Calculated properties

When unstrained Cu2ZnGeSe4 (I-4) is measured, the band gap is 1.38 eV (powder, diffuse reflectance). With HISS+SOC, we obtain for stannite Cu2ZnGeSe4 (+1% [110] uniaxial strain) a calculated band gap of 1.29 eV.

With PBEsol, we obtain for TiCuPtAl (space group F-43m) a calculated band gap of 0.00 eV.